| Compound | Space group | Case | experiment | Functional | Calculated bandgap [eV] |
|---|---|---|---|---|---|
| Mg$_3$IrCu$_2$ intermetallic | P$\bar{3}$m1 | - | - | TM | 0.00 |
| potassium silver vanadium oxide KAg$_2$VO$_4$ | I$\bar{4}$2m | (100) surface, film thickness 11.6 Å | - | HSE06 hybrid DFT | 2.65 |
| In$_5$N$_3$P$_2$(11$\bar{2}$0) slab | R3m | film thickness 3.7 Å | - | HSE06 hybrid DFT | 2.24 |
| Hf5S8Se2 | C2/m | sheet, 1 layer | bulk HfS1.6Se0.4 (alloy, P-3m1): band gap 1.73 eV (300 K, optical absorption edge) | HISS | 2.23 |
| Mg$_6$Pd$_2$Cu intermetallic | P$\bar{3}$m1 | (11$\bar{2}$0) surface, film thickness 9.1 Å | - | r2SCAN meta-GGA | 0.00 |
| magnesium rhodium selenide MgRh$_4$Se$_8$ | F$\bar{4}$3m | (001) surface, film thickness 15.6 Å | - | r2SCAN+SOC | 0.00 |
| RuRh$_3$ intermetallic | Pm$\bar{3}$m | - | - | r2SCAN meta-GGA | 0.00 |
| SrNiF4 | - | (010) film, about 7 Å thick (on the ordered crystal's own axes), with H for the outermost F | - | HSE12s | 5.06 |
| ordered Zr$_{0.75}$Ti$_{0.25}$O$_2$ | Cmmm | - | - | DFT-LDA | 2.49 |
| strontium gold indium germanide Sr$_3$AuIn$_3$Ge$_2$ | P$\bar{6}$2m | (10$\bar{1}$0) surface, film thickness 6.5 Å | - | BLYP | 0.00 |
| gold bismuth telluride AuBiTe | P2$_1$3 | - | - | HSE06 hybrid DFT | 0.00 |
| Ta3Nb3Pt2 | R32 | (10-10) surface, 10.5 Å film | - | HSE06 hybrid DFT | 0.00 |